Calculated properties

compound & symmetry & system & functional & mean atomic volume [Å3/atom] & experiment \\
\hline
MoSTe & P3m1 & +1% biaxial strain in the (0001) plane & rev-vdW-DF2 & 21.8 & - \\
h-BN & - & +1.6% [11-20] uniaxial strain & LDA & 8.6 & unstrained BN (P63/mmc): volume 9.04 Å³/atom (diffraction) \\
ordered Ga$_{0.5}$Al$_{0.5}$N & #123 & (001)-plane biaxial strain: +1.6% & WC & 9.1 & - \\
InGaZnO$_{4}$ & #160 & (0001)-plane biaxial strain: +1.2% & PBEsol & 11.9 & - \\